First-principles data

W3GeSi5 (Imm2)
functional: LDA
computed band gap: 0.00 eV

In3N2P (Cm)
functional: PBEsol
computed band gap: 0.00 eV

L10-ordered MnGa
functional: WC
computed band gap: 0.00 eV

tetragonal BaO2 (I4/mmm)
functional: PBE
computed band gap: 2.25 eV

RuNi (R-3m), (0001) plane strained biaxially by -0.8%
functional: SCAN
computed band gap: 0.00 eV

Si5C3 (P-43m), -1.5% biaxial strain in the (001) plane
functional: HSE06
computed band gap: 0.00 eV

ordered Cd0.75Zn0.25S (Cm), uniaxial strain ε = -2.4% along [100]
functional: HSE06@PBE
computed band gap: 2.23 eV

AuInAl (F-43m)
functional: PBE
computed band gap: 0.00 eV

MgCdZn2O4 (Pm), (100) plane strained biaxially by +1%
functional: HSE06@PBE
computed band gap: 2.32 eV

ordered Sn0.25Si0.75O2 (Fmm2)
functional: HSE06@PBE
computed band gap: 5.24 eV

Rb2SnI6 (Fm-3m)
functional: PBEsol+D3
computed band gap: 0.00 eV

Ba3In2O6 (I4/mmm), +1.2% uniaxial strain along [001]
functional: HSE06
computed band gap: 2.31 eV
expt.: unstrained Ba3In2O6 (tetragonal, I4/mmm): band gap = 2.8 eV (powder)

AlNbO4 (Pnc2), (100) plane strained biaxially by -1.5%
functional: HSE03
computed band gap: 4.34 eV

β-Si3N4, (0001) plane strained biaxially by -1.6%
functional: HSE06
computed band gap: 5.47 eV
expt.: unstrained Si3N4 (amorphous): band gap = 5.0 eV (298 K)

ordered AlSe0.5S0.5, two-dimensional crystal, in-plane εxx = εyy = +6%
functional: PBEsol
computed band gap: 1.56 eV

cubic PbTiO3 (Pm-3m)
functional: LDA
computed band gap: 1.55 eV

ordered Al0.5In0.5N (R3m), (0001) plane strained biaxially by +2%
functional: HSE06@PBE
computed band gap: 1.89 eV
expt.: Al0.5In0.5N (alloy, wurtzite, P63mc): optical gap = 2.56 eV (film, sputtered on sapphire, degenerate n-type 10^20-10^21 cm-3, Burstein-Moss shifted)

wurtzite AlN, in the GaN lattice
functional: PBE0
computed band gap: 5.80 eV
expt.: unstrained AlN (wurtzite, P63mc): band gap = 6.2 eV (300 K, direct)

RuNiCu (I4mm)
functional: PBE
computed band gap: 0.00 eV

Y3Sc2InN6 (P3m1)
functional: HSE06
computed band gap: 1.46 eV

As2SiMoO8 (Pm)
functional: rev-vdW-DF2
computed band gap: 1.65 eV

cadmoselite (CdSe), uniaxial strain ε = +1.5% along [0001]
functional: optB88-vdW
computed band gap: 0.49 eV
expt.: unstrained CdSe (wurtzite, P63mc): band gap = 1.75 eV (300 K)

MgCd5O6 (P3m1)
functional: BLYP
remark: doubtful: the gap is so narrow that the bands may be crossed or inverted
computed band gap: 0.12 eV

GeBi2Sb2Te7 (P3m1), +3% biaxial strain in the (0001) plane, other dimensions held
functional: HSE06@PBE
remark: doubtful: the step to a band edge, which was taken from another method's bands, may not hold here
computed band gap: 0.46 eV

Ba2TiSnO6 (P4/mmm), (001) plane strained biaxially by +0.75%
functional: HSE06
computed band gap: 3.38 eV

SrTiO3 (Amm2), pressurized to 1.5 GPa
functional: GW (G0W0 from PBE)
computed band gap: 3.36 eV
expt.: SrTiO3 (perovskite, Pm-3m) at ambient pressure: band gap = 3.3 eV

SnReSe4 (P2/m), pressurized to 1.5 GPa
functional: PBE
computed band gap: 0.00 eV

rock salt YN
functional: PBE
computed band gap: 0.16 eV
expt.: band gap = 1.5 eV

tetragonal perovskite SrZrO3
functional: LDA
computed band gap: 3.55 eV

KAgH2O2 (Pm)
functional: PBEsol
computed band gap: 0.99 eV

Hg3S2Te (C2), P1 order with 13% unlike pairs
functional: PBEsol0
computed band gap: 1.63 eV

CdSnBr6 (R3)
functional: r²SCAN+rVV10
computed band gap: 2.18 eV